## c-diindium trioxide, +2.4% biaxial strain in the (001) plane
HSE06 results
calculated band gap: 2.40 eV
experimental value: unstrained In2O3 (cubic, Ia-3): band gap 2.8 eV (direct)

## RbAsCl3F (P1), -4.5% biaxial strain in the (001) plane, other dimensions held
r2SCAN0 results
calculated band gap: 5.47 eV

## PbWO$_{5}$ (Cm), on the lattice of SnWO5
PBEsol results
calculated band gap: 1.16 eV

## RaAu$_{2}$Cl$_{6}$ (Immm)
HSEsol results
calculated band gap: 0.00 eV

## bismuth oxysulphide (Bi$_{2}$O$_{2}$S) (P$\bar{3}$m1), +2% biaxial strain in the (0001) plane, other dimensions held
PBEsol results
calculated band gap: 1.57 eV

## half-Heusler lithium zinc nitride
GLLB-SC results
calculated band gap: 1.48 eV
experimental value: band gap 1.98 eV (photoacoustic spectroscopy)

## Sb$_{2}$CrO$_{2}$Te$_{3}$ (I4/mmm), on the lattice of Sb2CrO2Se3
HISS results
calculated band gap: 0.00 eV

## Hf$_{2}$SnS$_{3}$Se$_{3}$ (P3m1)
DD-RSH-CAM+SOC results
calculated band gap: 0.83 eV

## Ba$_{2}$MnZn$_{2}$As$_{2}$O$_{2}$ (I4/mmm), -0.5% biaxial strain in the (001) plane
PBEsol results
calculated band gap: 0.00 eV

## CsRbLi$_{2}$Zn$_{2}$O$_{4}$ (C222), +2% uniaxial strain along [001], other dimensions held
optB88-vdW results
calculated band gap: 2.35 eV

## CuAgZnSiSTe3 (P1), +1.6% biaxial strain in the (001) plane, other dimensions held
AM05 results
calculated band gap: 0.26 eV

## tetragonal rutile tin(IV) oxide, +1.5% biaxial strain in the (100) plane, other dimensions held
WC results
calculated band gap: 0.65 eV
experimental value: unstrained SnO2 (rutile, P42/mnm): band gap 3.5 eV

## InGaSc$_{2}$N$_{4}$ (R3m), on the lattice of InGaAl2N4
HISS results
calculated band gap: 3.53 eV

## CsVI$_{3}$ (P6$_{3}$/mmc)
B3LYP results
remark: not the ground state
calculated band gap: 3.70 eV

## MnPd$_{2}$Cu (Fm$\bar{3}$m)
PBEsol+SOC results
calculated band gap: 0.00 eV

## half-Heusler TaRhSn, +4.5% biaxial strain in the (001) plane, other dimensions held
HSE06 results
calculated band gap: 1.32 eV